First-principles data

RaHfS3 in Pnma, orthorhombic
functional: DFT-HSE06
calculated minimum direct band gap: 1.82 eV

Tl2ZrO3 in Cmcm, orthorhombic
functional: DFT-HSE06
calculated minimum direct band gap: 2.25 eV
calculated fundamental gap including spin–orbit effects: 2.18 eV

Ag2AlBO4 in I-4, tetragonal
functional: DFT-HSE06
calculated minimum direct band gap: 2.87 eV

silica in C2/m, monoclinic
functional: DFT-HSE06
calculated minimum direct band gap: 7.28 eV
experimental value: SiO2 (P42/mnm): optical gap 8.75 eV (single crystal, 290 K, optical absorption threshold)

Ca2U2O7 in Fd-3m, cubic
functional: DFT-HSE06
calculated minimum direct band gap: 3.01 eV

lithium tetrasilicate in Pmc2_1, orthorhombic
functional: DFT-HSE06
calculated minimum direct band gap: 7.29 eV

KNbN2 in Pbca, orthorhombic
functional: DFT-HSE06
calculated minimum direct band gap: 3.19 eV

K2PtS in Cmcm
functional: DFT-HSE06
calculated minimum direct band gap: 0.73 eV
calculated fundamental gap including spin–orbit effects: 0.58 eV
density: 4.97 g/cm³
formation energy with respect to competing phases: 44 meV/atom

BaSb2O4 in C2, monoclinic
functional: r2SCANh
calculated minimum direct band gap: 2.88 eV
calculated fundamental gap including spin–orbit effects: 2.88 eV
density: 5.19 g/cm³
formation energy with respect to competing phases: 96 meV/atom

Ca2HfTiO6 in R3
functional: DFT-HSE06
calculated minimum direct band gap: 5.65 eV

AlTiAsO6 in P4_2nm, tetragonal
functional: DFT-HSE06
calculated minimum direct band gap: 3.32 eV
calculated fundamental gap including spin–orbit effects: 3.32 eV
density: 4.84 g/cm³
formation energy with respect to competing phases: 65 meV/atom

Tl3PmCl6 in P2_1/c, monoclinic
functional: DFT-HSE06
remark: 4f levels left out
calculated minimum direct band gap: 4.78 eV
calculated fundamental gap including spin–orbit effects: 4.49 eV

PbBi2S4 in P-6, hexagonal
functional: DFT-HSE06
calculated minimum direct band gap: 1.76 eV

In5O5(OH)Cl4 in P2_1/m, monoclinic
functional: optB86b-vdW
calculated minimum direct band gap: 2.50 eV

Gd12Mg3Al10Si6O48 in R-3, rhombohedral
functional: DFT-HSE06
calculated minimum direct band gap: 5.66 eV

CaPbTe2 in I41/amd
functional: DFT-HSE06
calculated minimum direct band gap: 1.93 eV
calculated fundamental gap including spin–orbit effects: 1.14 eV

SnTe3O8 in Ia-3, cubic
functional: DFT-HSE06
calculated minimum direct band gap: 4.65 eV
density: 5.75 g/cm³
formation energy with respect to competing phases: -4 meV/atom
experimental value: density 6.04 g/cm³ (cubic, calculated from lattice parameter, X-ray density)

barium cyanamide in R-3m, rhombohedral
functional: DFT-HSE06
calculated minimum direct band gap: 3.26 eV

Ba3Sr9Bi4Br12 in C2
functional: DFT-HSE06
calculated minimum direct band gap: 2.02 eV
density: 4.27 g/cm³

TlLaO2 in R-3m, rhombohedral
functional: DFT-HSE06
calculated minimum direct band gap: 2.82 eV
calculated fundamental gap including spin–orbit effects: 2.69 eV

Ba2Sn2AsP3 in Fmm2
functional: r2SCANh
calculated minimum direct band gap: 1.54 eV
density: 5.23 g/cm³
formation energy with respect to competing phases: 68 meV/atom

Cu3Mg2VO6 in C2/m, monoclinic
functional: DFT-HSE06
calculated minimum direct band gap: 1.04 eV

inverse spinel cobalt gallate in Imma, orthorhombic
functional: DFT-HSE06
calculated minimum direct band gap: 2.62 eV
density: 6.08 g/cm³
formation energy with respect to competing phases: 24 meV/atom

Na3V(SO4)3 in R-3
functional: DFT-HSE06
calculated minimum direct band gap: 3.13 eV